G0W0 with the Bethe-Salpeter equation (from r2SCAN) gives CsNa2BO3 in Pmmn a calculated optical bandgap at the G0W0/BSE level of 5.86 eV, a lowest direct excitonic transition energy from G₀W₀ and the Bethe–Salpeter equation of 5.94 eV and a calculated binding energy of the exciton associated with the optical gap of 0.78 eV. HSE gives rhombohedral NaTaO$_3$ in R-3 a calculated energy band gap of 6.36 eV. As measured, NaTaO3 (perovskite) has a band gap of 4.0 eV (undoped photocatalyst). r²SCAN gives tetragonal KNi$_2$Sn$_2$ in I4/mmm a mean atomic volume of 22.9 Å3/atom. GGA-PBE gives B1 PbSe a mean atomic volume of 30.1 Å3/atom. As measured, it has a volume of 28.71 Å³/atom (diffraction). PBEsol, quasi-harmonic to first order gives orthorhombic ThP$_2$ in Pnma an orientationally averaged linear TEC α at T = 300 K (GGA-PBEsol) of 7.3 ×10⁻⁶ K⁻¹, an average linear thermal expansion coefficient from 300 to 1000 K calculated with PBEsol of 7.8 ×10⁻⁶ K⁻¹ and a Grüneisen γ (PBEsol, 300 K) of 1.29. GGA-PBE gives tetragonal GdVO$_4$ in I4$_1$/amd a density of 5.36 g/cm3, a formation energy with respect to competing phases of -209 meV per atom and a cohesion energy of 6.61 eV/atom. Experimentally, it has a density of 5.47 g/cm³ (single crystal). GGA-PBE gives monoclinic Sc$_3$B$_3$C$_7$ in Pm a density of 3.57 g/cm3, a formation energy with respect to competing phases of 75 meV per atom, a cohesion energy of 6.97 eV/atom and a DOS at the Fermi level of 0.19 per eV per atom. r2SCAN+rVV10 gives trigonal FeIn$_2$O$_5$H in P-3m1 a density of 6.02 g/cm3, a formation energy with respect to competing phases of 37 meV per atom and a cohesion energy of 4.68 eV/atom. HSE gives tetragonal ordered CsI$_{0.5}$Br$_{0.5}$ in P4/mmm a ΔH$_f$ of -1.78 eV/atom. r²SCAN gives orthorhombic Th$_3$NiRu$_2$ in Cmcm a magnetic moment per atom of 0.00 μ_B/atom. r²SCAN gives rhombohedral Ag$_5$Bi$_3$O$_{12}$ in R-3 a ΔH$_f$ of -0.53 eV/atom. r2SCAN+rVV10 gives trigonal ZrBrCl in P-3m1 a mean atomic volume of 23.2 Å3/atom. r2SCAN linear response, mean field gives triclinic Fe$_3$O$_2$F$_5$ in P-1 (transition: Curie) a mean-field T$_C$ from linear-response exchange parameters of 927 K. r²SCAN gives tetragonal Li$_2$MnNiP$_2$ in P4/nmm a maximum magnetic moment on an individual atom of 3.74 μB, a spontaneous magnetization of 0.00 T, an absolute value of the spin polarization at E$_F$ of 0.0 % and an energy gain of the FM state over the most stable alternative spin configuration of -564 meV per magnetic atom. r2SCAN+U gives tetragonal NaMnSbO$_4$ in P4/nmm a maximum magnetic moment on an individual atom of 4.11 μB, a spontaneous magnetization of 0.00 T and an energy gain of the FM state over the most stable alternative spin configuration of -119 meV per magnetic atom. GGA-PBE predicts that monoclinic Co$_2$Hf$_5$O$_{12}$ in C2/m has a calculated minimum direct energy gap of 0.94 eV. r²SCAN gives La3SmAl2 in Fmm2, #42 (remark: 4f moments left out) a magnetic moment per atom of 0.00 μ_B/atom. GGA-PBE predicts that tetragonal LaSbAs in P4/nmm has a density of 6.71 g/cm3, a formation energy with respect to competing phases of 147 meV per atom, a cohesion energy of 4.20 eV/atom and a DOS at the Fermi level of 0.89 per eV per atom. r²SCAN gives orthorhombic YPaPt$_2$ in Pmmn a formation energy with respect to competing phases of -37 meV per atom and a DOS at the Fermi level of 0.95 per eV per atom. r²SCAN predicts that BaCu2CdF8 in I422 has a mean atomic volume of 14.1 Å3/atom. HSE gives CsTlWO4 in P-3m1 a calculated energy band gap of 5.20 eV. r2SCAN+U predicts that monoclinic SrNiF$_5$ in C2/c has a maximum magnetic moment on an individual atom of 0.90 μB, a spontaneous magnetization of 0.00 T and an energy gain of the FM state over the most stable alternative spin configuration of -43 meV per magnetic atom. r2SCAN+U gives orthorhombic MnFeO$_4$ in Pmn2$_1$ a maximum magnetic moment on an individual atom of 3.33 μB, a spontaneous magnetization of 0.00 T and an energy gain of the FM state over the most stable alternative spin configuration of -29.7 meV per magnetic atom. HSE gives RbBaCuC4 in R3m a calculated minimum direct energy gap of 4.28 eV, a density of 3.07 g/cm3 and a formation energy with respect to competing phases of 368 meV per atom.